DFT-PBE run on HfTiN [Cmmm], -3% biaxial strain in the (010) plane finished: longest distance from N to its first shell of neighbours = 2.226 Å, strain normal to the (010) plane = 1.778 %
DFT (LDA) run on YSn3 [Pm-3m] finished: density = 7.579 g/cm³, mean distance to the nearest neighbour = 3.255 Å, lattice constant a = 4.603 Å, mean distance from the Sn site to its 12 nearest neighbours = 3.255 Å; vs experiment: a = 4.667 Å (experimental value quoted from Kawashima et al.)
revTPSS run on ZrMoSe2Te2 [Pm] finished: calculated band gap = 0.0 eV
DFT-PBEsol run on Na2AgI3 [P-3m1] finished: lowest optical phonon at the zone centre (negative if imaginary) = 40.23 cm⁻¹, mean electronic relative permittivity = 4.461, long-wavelength refractive index (mean over directions) = 2.112, birefringence (extraordinary less ordinary index) = -0.098
optB88-vdW run on NaZn2Al2 [I4/mmm] (remark: doubtful: it includes the strain energy of another functional's geometry) finished: energy of formation = 0.1 eV/atom
DFT-PBE run on YbSi [Cmcm], +1% biaxial strain in the (100) plane (remark: doubtful) finished: density of states within about 0.2 eV of the Fermi level = 0.397 states/eV per atom, mean Fermi velocity = 3.974 10⁵ m/s, energy relative to the unstrained cell = 1.667 meV/atom
DFT-PBEsol run on ordered Ba0.5Sr0.5HfO3 [P4/mmm] finished: density = 8.019 g/cm³, mean distance to the nearest neighbour = 2.224 Å, lattice constant a = 4.125 Å, lattice constant c = 8.249 Å, mean distance from the Sr site to its 12 nearest neighbours = 2.891 Å
SevenNet-0 (machine-learned potential) run on ordered W0.5Mo0.5O3 [P4cc] finished: lowest optical phonon at the zone centre (negative if imaginary) = -59.41 cm⁻¹